Computed values

Within BEEF-vdW, tetragonal NbVN in P4/nmm, No. 129 is found to have a C44 of 117.5 GPa, a Poisson's ratio from the Hill-averaged bulk and shear moduli of 0.264, an aggregate compressional wave velocity VP of 7.786 km/s, a transverse wave speed cT in a polycrystalline solid of 4.407 km/s and a Debye temperature from elastic wave velocities of 641.0 K. Experimentally, Ni3Sn (P63/mmc) at ambient pressure has a band gap of 0 eV (a metal, no gap). Within LAK, cubic Ni3Sn in Fm-3m, No. 225 (P = 4 GPa) is found to have a theoretical band gap Eg of 0.00 eV. As measured, VTe2 (C2/m) has a volume of 24.47 Å³/atom (diffraction). Within rVV10, 2H-VTe2 in P6_3/mmc, No. 194 is found to have an atomic volume of 26.6 Å³ per atom. Within WC, trigonal Ti2CoPt2Si4 in P-3m1, No. 164 is found to have a D(E) averaged from about 0.2 eV below to about 0.2 eV above EF of 0.566 states/eV per atom. Within r2SCAN meta-GGA, tetragonal Fe7Rh3PdNi3 in P4mm, No. 99 (cell parameters taken from Fe7Co3PdNi3) (remark: doubtful: it relaxed to a cell whose proportions differ from the given one's by over 8%) is found to have a D(E) averaged from about 0.4 eV below to about 0.4 eV above EF of 0.865 states/eV per atom, a spin polarisation of the electronic states near the Fermi level of -66.35 % and a maximum local spin moment of 3.266 μB. Within rVV10, monoclinic C7H5BrS2 in P2_1, No. 4 is found to have an E_f of 0.01 eV per atom. Within MACE-MPA-0 (machine-learned potential), Mn2Hg2SeTe3 in P3m1 is found to have a C44 of 11.40 GPa, a Poisson's ratio from the Hill-averaged bulk and shear moduli of 0.355, an aggregate compressional wave velocity VP of 3.065 km/s, a transverse wave speed cT in a polycrystalline solid of 1.453 km/s and a Debye temperature from elastic wave velocities of 150.6 K. Within DFT (PBEsol), tetragonal Pu2Pt2Pb in P4/mbm, No. 127 is found to have an incompressibility of 112 GPa. CdMg2ZnS4 in P3m1 was studied in AM05, where its incompressibility equals 59 GPa. Within DFT (PBEsol), hexagonal Ba2Cu2PAs in P-6m2, No. 187 (under biaxial strain of +3% in the (10-10) plane, other dimensions fixed) is found to have a D(E) averaged from about 0.2 eV below to about 0.2 eV above EF of 0.179 states/eV per atom, an E(ε) − E(0) of 17.46 meV per atom and a mean biaxial stress (tension positive) of 3.834 GPa. monoclinic Ta2Nb7 in C2/m, No. 12 (P = 4 GPa) was studied in r2SCAN meta-GGA (remark: doubtful: the k-mesh, or the interpolation on it, may be too coarse), where its lattice parameter a equals 13.64 Å, its unit-cell parameter b equals 4.630 Å and its unit cell dimension c equals 5.400 Å. Within GW (G₀W₀@r2SCAN), Ga4GeSb2Te in Fmm2 (Fmm2 order) is found to have a theoretical band gap Eg of 0.73 eV. tetragonal Sc3Fe2Cu in P4/mmm, No. 123 was studied in DFT-LDA, where its D(E) averaged from about 0.2 eV below to about 0.2 eV above EF equals 0.885 states/eV per atom. Within HSE06 hybrid DFT, orthorhombic RbHg2InTe4 in I222, No. 23 is found to have an E_f of -0.54 eV per atom. Within OFR2, Mg2AgAu3Zn10 in Cm is found to have a D(E) averaged from about 0.4 eV below to about 0.4 eV above EF of 0.275 states/eV per atom. Within DFT (PBEsol), MoPt in Pmma (-0.5% uniaxial strain along [100]) is found to have a D(E) averaged from about 0.2 eV below to about 0.2 eV above EF of 0.737 states/eV per atom, an average electron speed at the Fermi level of 3.700 10⁵ m/s, an E(ε) − E(0) of 0.610 meV per atom and an applied uniaxial stress (σ > 0 for tension) of -2.610 GPa. Within rev-vdW-DF2, orthorhombic Mo3ReS6Te2 in Imm2, No. 44 (under biaxial strain of +1.5% in the (010) plane, other dimensions fixed) is found to have a D(E) averaged from about 0.4 eV below to about 0.4 eV above EF of 0.326 states/eV per atom, an E(ε) − E(0) of 5.095 meV per atom and a mean biaxial stress (tension positive) of 2.834 GPa. orthorhombic ZrNb in Pmm2, No. 25 was studied in DFT (PBEsol), where its density equals 7.815 g/cc, its mean nearest-neighbour distance equals 2.888 Å, its lattice parameter a equals 4.754 Å, its unit-cell parameter b equals 4.776 Å, its unit cell dimension c equals 6.894 Å and its avg. NN distance at the Zr site (8 neighbors) equals 2.967 Å. V3WCo4Ge4 in Pm was studied in r2SCAN meta-GGA, where its atomic volume equals 12.7 Å³ per atom. Within SevenNet-l3i5 (machine-learned potential), KBa2O6I in R-3 (+0.8% uniaxial strain along [11-20]) (remark: doubtful: the cells may differ in a second way, such as a distortion that only some of them made, so their differences needn't come from the stated change) is found to have an E(ε) − E(0) of -0.430 meV per atom and an applied uniaxial stress (σ > 0 for tension) of 0.248 GPa. Within HLE17, orthorhombic C2N2Te3 in Pnma, No. 62 is found to have a theoretical band gap Eg of 1.71 eV. Within PBE0@PBE, hexagonal SnMg2F6 in P-62m, No. 189 (+1% uniaxial strain parallel to [0001]) is found to have a theoretical direct gap Eg,dir of 6.255 eV. Within MEAM (force field), tetragonal MnFeNi6 in P4/mmm, No. 123 (P = 4 GPa) is found to have an atomic volume of 11.0 Å³ per atom. Within DFT (PBEsol), tetragonal WMoGeSi3 in P4mm, No. 99 (+0.75% (001) biaxial strain) is found to have a D(E) averaged from about 0.2 eV below to about 0.2 eV above EF of 0.100 states/eV per atom, an E(ε) − E(0) of 2.272 meV per atom and a mean biaxial stress (tension positive) of 3.608 GPa. Within DFT (PBEsol), tetragonal Ba3InO4F in I4/mcm, No. 140 is found to have an atomic volume of 17.8 Å³ per atom. Within r2SCAN+rVV10, PdSe6Br2 in P-1 is found to have an atomic volume of 26.8 Å³ per atom. trigonal Mn2GeI6 in P-31m, No. 162 was studied in PBEsol+SOC, where its total magnetic moment per atom equals 1.11 Bohr magnetons per atom. rhombohedral CuLuTe2 in R-3m, No. 166 was studied in r2SCAN meta-GGA, where its atomic volume equals 25.8 Å³ per atom. Within LAK, rhombohedral Fe6CdSi in R-3m, No. 166 (spin polarisation off) is found to have a theoretical band gap Eg of 0.00 eV. Within DFT (PBEsol), orthorhombic Ir3Fe3Pd in Cmcm, No. 63 is found to have an atomic volume of 13.0 Å³ per atom. In the lab, Ag2GeS3 (Cmc21) shows a volume of 22.06 Å³/atom (diffraction). orthorhombic Ag2GeS3 in Cmc2_1, No. 36 was studied in HSE06 hybrid DFT, where its atomic volume equals 22.6 Å³ per atom. Within BEEF-vdW, cubic MgZnPt6 in Fm-3m, No. 225 (-0.8% (111) biaxial strain) is found to have an atomic volume of 15.5 Å³ per atom.